DFT results

Calculations on Sc₄Cu₃AgO₈ (Imm2) with GGA-PBEsol yield an average volume per atom of 13 Å^3/atom. Calculations on BaSnO3 (R-3) with HSE yield an average volume per atom of 16 Å^3/atom. Experiment gives BaSnO3 (Pm-3m) a volume of 13.87 Å³/atom (diffraction).